Simulation summary

We ran PET-OMAD-S (machine-learned potential) on monoclinic Hf$_4$Ti$_2$C$_3$N$_3$ (space group #6) and found that its bulk modulus B$_0$ is 240 GPa.
When monoclinic ordered Si$_{0.5}$Sn$_{0.5}$ (space group #8) is calculated with r²SCAN, the V/N is 26.9 Å³ per atom.
When rhombohedral LiAgTaNbO$_6$ (space group #146) (+2% uniaxial strain along [1-100]) is calculated with r²SCAN (remark: doubtful), the conduction-band effective mass is 1.14 mₑ.
We ran GGA-PBE on VCr2AlO6 (space group R3) (-2% biaxial strain in the (0001) plane) (remark: not the ground state) and found that its max. atomic spin moment m$_s$ is 2.402 μB, its E$_{strain}$ is 9.654 meV atom⁻¹ and its ⟨σ$_∥$⟩ (tension positive) is -8.083 GPa.
When Sn6O (space group P-31m) is calculated with GGA-PBEsol, the N(E) within ~0.2 eV of E$_F$ is 0.542 states/eV per atom, the elastic stiffness coefficient c$_{11}$ is 52.36 GPa, the elastic stiffness coefficient c$_{12}$ is 56.45 GPa, the elastic stiffness coefficient c$_{13}$ is 53.78 GPa, the elastic stiffness coefficient c$_{33}$ is 64.30 GPa and the elastic stiffness coefficient c$_{44}$ is -0.36 GPa.
When YAu2 (space group I4/mmm) (on the lattice of ScAu2) is calculated with GGA-PBEsol, the lowest zone-center optical phonon frequency (negative if imaginary) is 116.0 cm⁻¹.
We ran HSE on sinoite (Si$_2$N$_2$O) (-2.4% biaxial strain in the (001) plane, other dimensions held) and found that its computed band gap is 6.96 eV.
We ran PET-MAD-S 1.6 (machine-learned potential) on monoclinic Ga$_6$AlAs$_6$Sb (space group #8) (at 4 GPa) and found that its V/N is 22.4 Å³ per atom.
We ran PBE+D3(BJ) on monoclinic zirconium platinum selenide ZrPt$_3$Se$_8$ (space group #12) (+1.5% uniaxial strain along [001]) and found that its longest Pt–neighbour distance in the first coordination sphere is 2.602 Å and its average lateral strain is -0.632 %.
We ran r²SCAN on monoclinic Ga$_3$Al$_3$NP$_5$ (space group #8) and found that its computed min. direct gap is 0.396 eV.
We ran PBE+D3(BJ) on AlYO3 (space group P3m1) and found that its V/N is 12.0 Å³ per atom. Experimentally, AlYO3 (P63/mmc) has a volume of 12.34 Å³/atom (diffraction).
We ran GGA-PBE on Nb4CN3 (space group P3m1) and found that its lattice parameter a is 3.218 Å, its lattice parameter c is 11.96 Å, its mass density is 6.588 g/cm³, its mean distance to the closest neighbouring atom is 2.005 Å, its min. Nb–1NN distance is 1.977 Å and its longest Nb–neighbour distance in the first coordination sphere is 2.122 Å.
When tetragonal ScSi$_2$NbO$_8$ (space group #119) (+3.6% biaxial strain in the (001) plane) is calculated with MACE-MPA-0 (machine-learned potential), the E$_{strain}$ is 23.79 meV atom⁻¹ and the ⟨σ$_∥$⟩ (tension positive) is 8.782 GPa.
When hexagonal Li$_6$BSi$_2$ (space group #189) is calculated with GGA-PBE, the V/N is 13.2 Å³ per atom.
When rhombohedral CdMnAsCl (space group #160) (-1% biaxial strain in the (10-10) plane) is calculated with GGA-PBE (remark: not the ground state), the perpendicular strain ε$_⊥$ along the (10-10) normal is 1.284 %.
When monoclinic Zr$_2$TiSSe$_5$ (space group #8) (+2% uniaxial strain along [010]) is calculated with r²SCAN+D3(BJ), the longest S–neighbour distance in the first coordination sphere is 2.558 Å and the average lateral strain is -0.379 %.
When a nanosheet of HfZrP$_2$Br$_2$ is calculated with HSE06@PBE, the computed band gap is 2.91 eV.
We ran GGA-PBEsol on In4P2AsSb (space group P-4m2) (at 8 GPa) (remark: doubtful: the gap is so narrow that the bands may be inverted) and found that its conduction-band effective mass is 0.03 mₑ.
We ran PET-MAD-S 1.6 (machine-learned potential) on monoclinic ordered Hf$_{0.25}$Ti$_{0.75}$O$_2$ (space group #8) (+4.5% shear strain between [100] and [010]) and found that its E$_{strain}$ is 2.559 meV atom⁻¹ and its shear stress τ is 1.449 GPa.
When tetragonal ordered Sc$_{0.5}$Al$_{0.5}$N (space group #123) (at 3 GPa) is calculated with GGA-PBE (remark: without LO-TO splitting), the highest Γ-point phonon frequency is 629 cm⁻¹.
We ran r²SCAN on rhombohedral potassium yttrium fluoride KYF$_4$ (space group #166) (remark: doubtful: it includes the strain energy of another functional's geometry) and found that its ΔH$_f$ is -4.02 eV per atom.
We ran TPSS on CsCl-type RuAl (+1.5% biaxial strain in the (111) plane, other dimensions held) and found that its N(E) within ~0.2 eV of E$_F$ is 0.814 states/eV per atom and its mean Fermi velocity ⟨v$_F$⟩ is 5.416 10⁵ m/s.
When Zn2HfSnO6 (space group R3) is calculated with MACE-MPA-0 (machine-learned potential), the Hill-averaged shear modulus G$_H$ is 78.88 GPa, the isotropic Young's modulus in the Voigt–Reuss–Hill (VRH) scheme is 197.2 GPa, the elastic stiffness coefficient c$_{11}$ is 277.3 GPa, the elastic stiffness coefficient c$_{12}$ is 107.6 GPa, the elastic stiffness coefficient c$_{13}$ is 70.52 GPa and the elastic stiffness coefficient c$_{33}$ is 174.2 GPa.
We ran GGA-PBEsol on tetragonal rubidium tetrachloroplatinate (space group P4/mmm, tetragonal) and found that its bulk modulus B$_0$ is 13 GPa.
We ran PBE+D3(BJ) on monoclinic BiSbSe$_2$Te (space group #12) and found that its V/N is 29.0 Å³ per atom.
We ran GGA-PBE on hexagonal TaSiC$_2$ (space group #186) (at 12 GPa) and found that its V/N is 11.8 Å³ per atom.
We ran PBE+D3(BJ) on hexagonal ReSSe (space group #187) (remark: without LO-TO splitting) and found that its highest Γ-point phonon frequency is 342 cm⁻¹.
We ran GGA-PBEsol on monoclinic Si$_2$GeO$_6$ (space group #5) (-1% biaxial strain in the (001) plane) and found that its lattice parameter a is 8.569 Å, its lattice parameter b is 4.872 Å, its lattice parameter c is 5.543 Å, its mass density is 3.226 g/cm³, its mean distance to the closest neighbouring atom is 1.649 Å and its min. Ge–1NN distance is 1.757 Å.
We ran r²SCAN on cubic barium zirconium titanium oxide Ba$_2$ZrTiO$_6$ (space group #225) (started as Fm-3m) (remark: doubtful: it includes the strain energy of another functional's geometry) and found that its ΔH$_f$ is -3.48 eV per atom.
We ran DFT-LDA on rhombohedral GeSi$_6$C$_6$Sn (space group #160) (+2% uniaxial strain along [11-20]) and found that its computed band gap is 0.00 eV.
We ran PBE+D3(BJ) on trigonal In$_4$TeSe$_2$S (space group #156) and found that its computed min. direct gap is 0.224 eV.
We ran DFT-LDA on hcp Ag (space group #194) and found that its N(E) within ~0.2 eV of E$_F$ is 0.286 states/eV per atom and its mean Fermi velocity ⟨v$_F$⟩ is 12.40 10⁵ m/s.